DFT results

[LDA] monoclinic HfZrCN (space group Cm), +0.8% axial strain in the [100] direction: lattice constant a = 10.77 Å, b-axis lattice constant = 3.214 Å, c-axis length = 9.114 Å, mass density = 10.35 g/cm3, mean nearest-neighbour distance = 2.264 Å, shortest bond length from C to its first coordination sphere = 2.245 Å
[PBE] R-Nb2O5 (space group C2/m), under biaxial strain of +2% in the (001) plane (remark: doubtful: the pseudopotential, basis or grid may have caused an error): lattice constant a = 13.16 Å, b-axis lattice constant = 3.911 Å, c-axis length = 3.989 Å, mass density = 4.299 g/cm3, mean nearest-neighbour distance = 1.867 Å, shortest bond length from Nb to its first coordination sphere = 1.767 Å; vs measured: unstrained Nb2O5 (phase not stated): density 4.47 g/cm³
[PBE+U] hexagonal Ag6FeO4 (space group P63mc): lattice constant a = 8.551 Å, c-axis length = 5.299 Å
[PBEsol] hexagonal PbSiC2 (space group P63mc): lattice constant a = 3.386 Å, c-axis length = 11.24 Å, mass density = 7.715 g/cm3, mean nearest-neighbour distance = 1.970 Å
[PBE+D3(BJ)] hexagonal ordered W0.5Mo0.5SSe (space group P-6m2), +1.5% axial strain in the [1-100] direction: lattice constant a = 3.245 Å, c-axis length = 12.43 Å, mass density = 7.419 g/cm3, mean nearest-neighbour distance = 2.467 Å, shortest bond length from Mo to its first coordination sphere = 2.514 Å, largest Mo–ligand distance in the first coordination shell = 2.524 Å
[PBEsol] tetragonal ordered In0.5Al0.5Sb (space group P-4m2), +2.4% axial strain in the [001] direction: lattice constant a = 4.437 Å, c-axis length = 6.453 Å, mass density = 5.036 g/cm3, mean nearest-neighbour distance = 2.715 Å, shortest bond length from Al to its first coordination sphere = 2.685 Å, largest Al–ligand distance in the first coordination shell = 2.685 Å
[PBE] W2MoO9 (space group P4/mmm): lattice constant a = 3.823 Å, c-axis length = 11.47 Å, mass density = 6.019 g/cm3, mean nearest-neighbour distance = 1.911 Å
[PBEsol] rhombohedral ordered InGa0.5Al0.5O3 (space group R3), under biaxial strain of +1.2% in the (0001) plane: lattice constant a = 5.299 Å, c-axis length = 13.62 Å, mass density = 6.354 g/cm3, mean nearest-neighbour distance = 1.988 Å, shortest bond length from In to its first coordination sphere = 2.094 Å, largest In–ligand distance in the first coordination shell = 2.301 Å
[PBE] orthorhombic NiGe (space group Pnma): lattice constant a = 5.400 Å, b-axis lattice constant = 3.478 Å, c-axis length = 5.850 Å, mass density = 7.938 g/cm3, mean nearest-neighbour distance = 2.355 Å, shortest bond length from Ni to its first coordination sphere = 2.355 Å; vs measured: a = 5.4, b = 3.45, c = 5.85 Å (powder, X-ray diffraction, on the paper's own axes)
[PBE+U] orthorhombic Pb2NiF6 (space group Cmce): lattice constant a = 17.13 Å, b-axis lattice constant = 5.847 Å, c-axis length = 5.837 Å
[PBEsol] orthorhombic TaNb2WC4 (space group Pmm2), under biaxial strain of +1.5% in the (001) plane: lattice constant a = 2.892 Å, b-axis lattice constant = 3.029 Å, c-axis length = 10.29 Å, mass density = 11.03 g/cm3, mean nearest-neighbour distance = 2.242 Å, shortest bond length from C to its first coordination sphere = 2.186 Å
[PBE] CdZn4Te5 (space group I-4m2): lattice constant a = 4.431 Å, c-axis length = 31.38 Å, mass density = 5.455 g/cm3, mean nearest-neighbour distance = 2.700 Å, shortest bond length from Te to its first coordination sphere = 2.681 Å, largest Te–ligand distance in the first coordination shell = 2.837 Å
[LDA] monoclinic ordered In0.25Ga0.5Al0.25As (space group Cm): lattice constant a = 13.41 Å, b-axis lattice constant = 4.047 Å, c-axis length = 7.019 Å, mass density = 5.142 g/cm3, mean nearest-neighbour distance = 2.448 Å, lattice parameter β (conventional cell) = 100.0 °
[PBEsol] InAl2As2Sb (space group Imm2), +1.6% uniaxial strain along [010]: lattice constant a = 4.200 Å, b-axis lattice constant = 12.88 Å, c-axis length = 5.889 Å, mass density = 4.591 g/cm3, mean nearest-neighbour distance = 2.534 Å, shortest bond length from As to its first coordination sphere = 2.472 Å
[PBE+U] rhombohedral EuAu3AlGe6 (space group R-3c): lattice constant a = 8.643 Å, c-axis length = 20.94 Å
[r2SCAN] rhombohedral IrCu2Al (space group R3m): lattice constant a = 4.120 Å, c-axis length = 20.84 Å, mass density = 11.26 g/cm3, mean nearest-neighbour distance = 2.470 Å, shortest bond length from Al to its first coordination sphere = 2.453 Å, largest Al–ligand distance in the first coordination shell = 2.930 Å
[PBE+D3(BJ)] rhombohedral ordered W0.5Mo0.5S2 (space group R3m), +3% axial strain in the [1-100] direction: lattice constant a = 3.221 Å, c-axis length = 35.84 Å, mass density = 6.429 g/cm3, mean nearest-neighbour distance = 2.403 Å, shortest bond length from Mo to its first coordination sphere = 2.399 Å, largest Mo–ligand distance in the first coordination shell = 2.425 Å
[rev-vdW-DF2] GeSi3C3Sn (space group P3m1), at 3 GPa: lattice constant a = 3.072 Å, c-axis length = 13.48 Å, mass density = 4.699 g/cm3, mean nearest-neighbour distance = 1.997 Å, shortest bond length from Ge to its first coordination sphere = 2.477 Å, largest Ge–ligand distance in the first coordination shell = 2.477 Å
[PBE] monoclinic ordered Ga0.5Al1.5BP3 (space group Cm), under biaxial strain of -4.5% in the (100) plane: lattice constant a = 14.03 Å, b-axis lattice constant = 3.451 Å, c-axis length = 8.370 Å, mass density = 3.020 g/cm3, mean nearest-neighbour distance = 2.118 Å, shortest bond length from P to its first coordination sphere = 1.955 Å
[PBE+D3(BJ)] Bi2TeSe (space group P3m1), +1.5% uniaxial strain along [11-20]: lattice constant a = 4.324 Å, c-axis length = 22.98 Å, mass density = 8.285 g/cm3, mean nearest-neighbour distance = 3.014 Å, shortest bond length from Bi to its first coordination sphere = 2.892 Å, largest Bi–ligand distance in the first coordination shell = 3.369 Å
[PBE] trigonal ordered YGa0.5Sc0.5N2 (space group P3m1), P = 3 GPa: lattice constant a = 3.722 Å, c-axis length = 10.09 Å, mass density = 4.781 g/cm3, mean nearest-neighbour distance = 2.094 Å, average of the 4 shortest interatomic distances from the Sc site = 2.139 Å
[PBEsol] trigonal YSc2Ga3N6 (space group P3m1), P = 3 GPa: lattice constant a = 3.137 Å, c-axis length = 15.01 Å, mass density = 6.127 g/cm3, mean nearest-neighbour distance = 2.181 Å, shortest bond length from Sc to its first coordination sphere = 2.200 Å, largest Sc–ligand distance in the first coordination shell = 2.230 Å
[PBE] LaLuY2O6 (space group P3m1), -1.5% biaxial strain in the (0001) plane: lattice constant a = 3.656 Å, c-axis length = 12.05 Å, mass density = 6.998 g/cm3, mean nearest-neighbour distance = 2.280 Å, shortest bond length from Y to its first coordination sphere = 2.196 Å, largest Y–ligand distance in the first coordination shell = 2.580 Å
[PBEsol] bcc Fe: lattice constant a = 2.803 Å, mass density = 8.425 g/cm3, mean nearest-neighbour distance = 2.427 Å, shortest bond length from Fe to its first coordination sphere = 2.427 Å, largest Fe–ligand distance in the first coordination shell = 2.427 Å; vs measured: a = 2.932 Å (bcc, high-temperature, above 1394 C), density 7.85 g/cm³ (bcc, 298 K)
[PBEsol] Al2RuFeO6 (space group R3), +2.25% biaxial strain in the (0001) plane (remark: doubtful): lattice constant a = 5.043 Å, c-axis length = 13.07 Å, mass density = 5.312 g/cm3, mean nearest-neighbour distance = 1.912 Å, shortest bond length from O to its first coordination sphere = 1.874 Å, largest O–ligand distance in the first coordination shell = 2.122 Å
[PBE] δ-WN (space group P-6m2), +1.6% uniaxial strain along [1-100]: lattice constant a = 2.904 Å, c-axis length = 2.891 Å, mass density = 15.70 g/cm3, mean nearest-neighbour distance = 2.204 Å, shortest bond length from W to its first coordination sphere = 2.204 Å, largest W–ligand distance in the first coordination shell = 2.217 Å; vs measured: unstrained WN (delta, hexagonal, P-6m2): a = 2.893, c = 2.826 Å; unstrained WN (hexagonal, P-6m2): density 15940 kg/m³, or 15.94 g/cm³
[PBEsol] trigonal PtZnAl2 (space group P-3m1): lattice constant a = 3.970 Å, c-axis length = 5.069 Å, mass density = 7.546 g/cm3, mean nearest-neighbour distance = 2.532 Å
[PBE] trigonal MnFeSe2 (space group P-3m1), -2.4% axial strain in the [0001] direction: lattice constant a = 3.835 Å, c-axis length = 5.168 Å, mass density = 6.778 g/cm3, mean nearest-neighbour distance = 2.511 Å, shortest bond length from Mn to its first coordination sphere = 2.584 Å, largest Mn–ligand distance in the first coordination shell = 2.649 Å
[PBEsol] LaNi2Zn (space group P63/mmc), +1.2% biaxial strain in the (0001) plane: lattice constant a = 5.256 Å, c-axis length = 15.97 Å, mass density = 8.389 g/cm3, mean nearest-neighbour distance = 2.605 Å, shortest bond length from La to its first coordination sphere = 2.938 Å, largest La–ligand distance in the first coordination shell = 3.357 Å
[PBE] trigonal PtNiTe2 (space group P-3m1), -0.75% axial strain in the [1-100] direction: lattice constant a = 4.144 Å, c-axis length = 5.429 Å, mass density = 10.40 g/cm3, mean nearest-neighbour distance = 2.699 Å, shortest bond length from Te to its first coordination sphere = 2.693 Å, largest Te–ligand distance in the first coordination shell = 2.805 Å
[PBEsol] orthorhombic YNbO4 (space group Cmmm), P = 1.5 GPa: lattice constant a = 6.872 Å, b-axis lattice constant = 7.057 Å, c-axis length = 3.209 Å, mass density = 5.246 g/cm3, mean nearest-neighbour distance = 2.013 Å; vs measured: YNbO4 (C2/c) at ambient pressure: density 5.52 g/cm³
[PBE+D3(BJ)] tetragonal Fe4AsPCl2 (space group P4mm), under biaxial strain of +2% in the (001) plane: lattice constant a = 3.506 Å, c-axis length = 22.68 Å, mass density = 4.766 g/cm3, mean nearest-neighbour distance = 2.363 Å, shortest bond length from Cl to its first coordination sphere = 2.406 Å, largest Cl–ligand distance in the first coordination shell = 2.422 Å